Within r2SCAN, Rh$_2$Pt [I4/mmm] is found to have an electronic density of states near the Fermi level (within about 0.2 eV) of 1.501 states/eV per atom and a mean Fermi speed of 4.469 10⁵ m/s.

A (100) slab of ZrTaC$_2$ [P4/nmm] (slab thickness = 6.4 Å) was studied in MS1 (remark: doubtful), where its electronic density of states near the Fermi level (within about 0.2 eV) equals 0.498 states/eV per atom.

A (110) slab of YTi$_2$Co$_3$ [P4/mmm] (slab thickness = 4.2 Å) was studied in HSE06, where its electronic density of states near the Fermi level (within about 0.2 eV) equals 0.782 states/eV per atom.

A (0001) film of MgAg3 (about 7 Å thick) was studied in BLYP, where its electronic density of states near the Fermi level (within about 0.2 eV) equals 0.206 states/eV per atom.

The (100) surface of Ba6Mg2In [Fmmm] (12.1 Å film) was studied in SG4, where its electronic density of states near the Fermi level (within about 0.2 eV) equals 1.156 states/eV per atom.

The (110) surface of Ba2Cd [I4/mmm] (14.8 Å film) was studied in PBEsol, where its electronic density of states near the Fermi level (within about 0.2 eV) equals 1.142 states/eV per atom.

Within r2SCAN+SOC, a (001) slab of HfNb$_2$Sb [Cmcm] (slab thickness = 7.1 Å) is found to have an electronic density of states near the Fermi level (within about 0.2 eV) of 0.883 states/eV per atom.

dysprosium copper silicide (DyCu₂Si₂) [I4/mmm] was studied in r2SCAN, where its electronic density of states near the Fermi level (within about 0.2 eV) equals 1.287 states/eV per atom, its spin polarization around the Fermi energy equals -80.09 % and its largest atomic spin magnetic moment equals 4.733 μB. Measurements on DyCu2Si2 (I4/mmm) find an ordered moment of 8.2 μB (for Dy, neutron powder diffraction).

Within HSE06, a (001) slab of Sc$_6$Ru$_5$Ge [Immm] (slab thickness = 6.7 Å) is found to have an electronic density of states near the Fermi level (within about 0.2 eV) of 0.716 states/eV per atom.

A (110) slab of RuIr$_2$NiAl$_4$ [P4mm] (slab thickness = 6.3 Å) was studied in r2SCAN, where its electronic density of states near the Fermi level (within about 0.2 eV) equals 0.490 states/eV per atom.

A (001) slab of Hf$_4$NbN$_5$ [I4/m] (slab thickness = 4.5 Å) was studied in r2SCAN (remark: doubtful), where its electronic density of states near the Fermi level (within about 0.2 eV) equals 0.323 states/eV per atom.

A (100) slab of TaCoNi$_2$ [I$\bar{4}$m2] (slab thickness = 3.6 Å) was studied in PBEsol, where its electronic density of states near the Fermi level (within about 0.2 eV) equals 1.365 states/eV per atom.